First-principles data

Q: What does LDA give for rutile (titanium(IV) oxide)?
A: The calculated electronic band gap is 1.78 eV.
In the lab, TiO2 (P42/mnm) shows a band gap of 3.0 eV (rutile).

Q: What does PBE give for ZrTa₂B₃ (P-3m1, No. 164)?
A: The calculated electronic band gap is 0.00 eV.

Q: What does r²SCANh give for Y₂HfGeO₇ (Cm, No. 8) (at 5 GPa)?
A: The calculated electronic band gap is 3.76 eV.

Q: What does PBE+U give for HfZrTi₂O₈ (Pmm2, No. 25) (at 5 GPa)?
A: The calculated electronic band gap is 2.94 eV.

Task: estimate the PBE0@PBE result for H₂SeO₃ (P1, No. 1) (at 2 GPa).
Answer: calculated electronic band gap 6.63 eV

Q: What does LDA give for PbGe₂C (R3m, No. 160) (+1.6% biaxial strain in the (11-20) plane)?
A: The calculated electronic band gap is 0.00 eV.

Task: estimate the GW (G₀W₀@PBE) result for MoSSe (P-6m2, No. 187) (-2% biaxial strain in the (0001) plane).
Answer: calculated electronic band gap 1.21 eV
Experimentally, MoSSe (P3m1) has a band gap of 1.96 eV (film, 1 layer, 13 K, scanning tunnelling spectroscopy).

Q: What does PBE give for natisite-type lithium titanosilicate (-0.75% biaxial strain in the (001) plane)?
A: The calculated electronic band gap is 3.27 eV.

Q: What does HSE06@PBE give for CsCl-type caesium iodide (at 3 GPa)?
A: The calculated electronic band gap is 4.83 eV.
In experiments on CsI (CsCl type, Pm-3m) at ambient pressure, the band gap is 6.1 eV.

Q: What does PBEsol give for Pd3Ni4 (R-3m) (spins ferromagnetic)?
A: The calculated electronic band gap is 0.00 eV.

Task: estimate the PBE result for VNbO₄ (Cmmm, No. 65) (+1% biaxial strain in the (100) plane, other dimensions held).
Answer: calculated electronic band gap 0.00 eV

Task: estimate the HSE06 result for a sheet of Sb2SeTe2 (-1.5% biaxial strain in its plane).
Answer: calculated electronic band gap 1.14 eV

Task: estimate the r²SCAN+rVV10 result for Ca2SnGeF8 (P4mm).
Answer: calculated electronic band gap 4.13 eV

Q: What does r2SCAN give for Ta3Al5 (Pmmm)?
A: The calculated electronic band gap is 0.00 eV.

Q: What does SCAN give for In₃Te₂S (I4/mmm, No. 139)?
A: The calculated electronic band gap is 0.00 eV.

Task: estimate the GW (G₀W₀@PBE) result for GaAl2P3 (P3m1).
Answer: calculated electronic band gap 2.23 eV

Task: estimate the HSE06@PBE result for HfSnO₄ (R-3m, No. 166) (at 10 GPa).
Answer: calculated electronic band gap 4.26 eV

Task: estimate the HSE06@PBE result for cadmium monosulfide (P6₃mc, No. 186) (+1% biaxial strain in the (10-10) plane).
Answer: calculated electronic band gap 1.98 eV
Experimentally, unstrained CdS (wurtzite, zincblende) has a band gap of 2.42 eV (300 K, direct).

Task: estimate the vdW-DF-cx result for Tl₂Pb₂CuO₆ (I4/mmm, No. 139).
Answer: calculated electronic band gap 0.00 eV

Q: What does LDA give for TaVN₂ (P-6m2, No. 187) (at 6 GPa)?
A: The calculated electronic band gap is 0.00 eV.

Task: estimate the PBEsol result for Re₃Mn₃In₂C₂ (P4mm, No. 99) (remark: not the ground state).
Answer: calculated electronic band gap 0.00 eV

Q: What does WC give for Pb₂ZrHfO₆ (P4/mmm, No. 123) (on the lattice of Pb2ZrTiO6)?
A: The calculated electronic band gap is 2.29 eV.

Task: estimate the LDA result for Sn5Si2C (P3m1).
Answer: calculated electronic band gap 0.00 eV

Task: estimate the r2SCAN result for a sheet of SnGeSb4Te8 (remark: doubtful: the k-points may have missed a band edge, or a crossing of bands).
Answer: calculated electronic band gap 0.59 eV

Q: What does HSE06 give for cesium silicofluoride (Fm-3m, No. 225) (+1% uniaxial strain along [111])?
A: The calculated electronic band gap is 9.40 eV.

Task: estimate the PBEsol result for cubic perovskite barium lithium fluoride.
Answer: calculated electronic band gap 6.61 eV
When it is measured, the band gap is 9.8 eV.

Task: estimate the HSE06@PBE result for BaHg₂Si₂Se₇ (Pc, No. 7) (+3% biaxial strain in the (001) plane, other dimensions held).
Answer: calculated electronic band gap 1.93 eV

Task: estimate the LDA result for Sn2CGe (P3m1).
Answer: calculated electronic band gap 0.00 eV

Task: estimate the LDA result for an ultrathin sheet of HfZrVSe₆ (+2% biaxial strain in its plane).
Answer: calculated electronic band gap 0.00 eV

Task: estimate the LDA result for SnSi7C8 (P3m1) (+6.75% shear strain between [11-20] and [0001]).
Answer: calculated electronic band gap 0.47 eV

Task: estimate the GW (G₀W₀@PBEsol) result for rock-salt SrS (Fm-3m) (+3% uniaxial strain along [001], other dimensions held).
Answer: calculated electronic band gap 4.00 eV
In experiments on unstrained SrS (Fm-3m), the band gap is 4.1 eV.

Q: What does HSE06@PBE give for an ultrathin sheet of gallium monoselenide?
A: The calculated electronic band gap is 2.96 eV.